First-principles data

[HSE] TaNbWMo (P-43m): calculated band gap = 0.00 eV
[r²SCAN] Ta8Nb2Pd (C2/m), +1.6% uniaxial strain along [010]: calculated band gap = 0.00 eV
[HISS] pentacene (P-1): calculated band gap = 1.33 eV [lab value: optical gap 1.78 eV (10 K, reflectance and transmission)]
[rVV10] GeWSSe3 (Pm), on the lattice of SnWSSe3: calculated band gap = 0.00 eV
[GGA-PBEsol] In3BP4 (Imm2), (001) in-plane biaxial strain of +1.2%: calculated band gap = 0.00 eV
[r2SCANh] hexagonal-diamond Ge (P63/mmc), +1.5% shear strain between [0001] and [1-100]: calculated band gap = 0.51 eV
[HSE] InS (I4/mmm), at 1.5 GPa: calculated band gap = 0.67 eV [lab value: InS (orthorhombic, Pnnm) at ambient pressure: band gap 1.9 eV]
[GW (G0W0 from r2SCAN)] H4Pb2CuO4I2 (P4mm): calculated band gap = 3.00 eV
[GW (G0W0 from r2SCAN)] GaSbO4 (C2/m), +1.5% shear strain between [010] and [001]: calculated band gap = 3.73 eV
[HSEsol] CO2 (Pa-3), at 1 GPa: calculated band gap = 8.60 eV
[HSE] LaAsO4 (I41/amd), -3% biaxial strain in the (001) plane, other dimensions held: calculated band gap = 6.29 eV
[LDA] Ge2TiCl7F (Cm): calculated band gap = 1.52 eV
[r2SCAN+D3(BJ)] ordered SiS1.5Se0.5 (P-1), P-1 chemical order, 50% hetero-pairs: calculated band gap = 2.79 eV
[HSE] Li2YbYF8 (lithium ytterbium yttrium fluoride) (I-4) (remark: 4f levels left out): calculated band gap = 10.34 eV
[HSE] HfSi3C4 (Amm2): calculated band gap = 1.84 eV
[rSCAN] PdTeSe (Pmn21): calculated band gap = 0.00 eV
[HSE06@PBE] magnesium carbodiimide (I-42d): calculated band gap = 5.37 eV
[HSE] Al6GaNAs6 (Cm): calculated band gap = 1.04 eV
[TASK] Pb2SnS3 (lead tin sulfide) (Pmmn): calculated band gap = 1.42 eV
[GGA-PBEsol] Nb5W4 (I4/mmm): calculated band gap = 0.00 eV
[vdW-DF-C09] BaMgTe2 (barium magnesium telluride) (P4/mmm): calculated band gap = 0.00 eV
[TASK] Ba-Cu-Ga compound BaCuGa3 (I4mm): calculated band gap = 0.00 eV
[MS1] lutetium(III) sulfide (R-3m), (0001) in-plane biaxial strain of +1%: calculated band gap = 2.61 eV [lab value: unstrained Lu2S3 (R-3c): band gap 3.2 eV]
[HSE] ordered PbSr0.5Ca0.5S2 (P2/m): calculated band gap = 2.40 eV
[HSE] CdSiSe (P3m1), at 1 GPa: calculated band gap = 0.00 eV
[r²SCAN] ordered Hf0.25Zr0.5Ti0.25N (Fmmm): calculated band gap = 0.00 eV
[PBEsol+D3] chalcopyrite copper aluminum telluride, -0.75% [001] uniaxial strain: calculated band gap = 1.03 eV [lab value: unstrained CuAlTe2 (I-42d): band gap 2.06 eV (approximate)]
[HSE] Mn-Au compound Mn3Au5 (Cmmm), pressurized to 6 GPa: calculated band gap = 0.00 eV
[LDA] Ag5InF8 (silver indium fluoride) (C2/m): calculated band gap = 0.29 eV
[r2SCAN+D4] GaSCl (Amm2), +1.5% biaxial strain in the (001) plane: calculated band gap = 2.87 eV
[GGA-PBEsol] Mn-Ru compound MnRu5 (Amm2), cell parameters taken from MnFe5: calculated band gap = 0.00 eV
[HSE] Zr4C2AsSe (P-6m2): calculated band gap = 0.00 eV